DFT results

PBE gives Hf2ZrTi3H6 (#6) a volume of 11.4 Å³ per atom. LDA predicts that orthorhombic nickel germanide has a volume of 12.7 Å³ per atom. In experiments on it, the volume is 13.40 Å³/atom (diffraction). PBEsol gives MnP-type palladium monogermanide a volume of 15.8 Å³ per atom. Measurements on PdGe (Pnma) find a volume of 15.75 Å³/atom (diffraction). PBE gives WSO6 (#148) a volume of 10.3 Å³ per atom. PBE gives FeNi (#187) a volume of 11.3 Å³ per atom. Experimentally, FeNi (P4/mmm) has a volume of 11.49 Å³/atom (diffraction). PBEsol gives cubic cesium tin chloride a volume of 33.7 Å³ per atom. Experiment gives CsSnCl3 (Pm-3m) a volume of 33.35 Å³/atom (diffraction). SevenNet-l3i5 (machine-learned potential) predicts that ordered Rb0.5K0.5Br (#123) has a volume of 35.1 Å³ per atom. r²SCAN predicts that Sc3Y2AlN6 (#5) has a volume of 12.1 Å³ per atom. PET-MAD-S 1.6 (machine-learned potential) predicts that TiTaS2 (#44) has a volume of 15.1 Å³ per atom. PBE gives Na3LiC2O6 (#8) a volume of 12.1 Å³ per atom. r²SCAN predicts that Cs2Ag2TiTe4 (#132) has a volume of 36.5 Å³ per atom. PBEsol predicts that InGaScAlO6 (#146) has a volume of 10.6 Å³ per atom.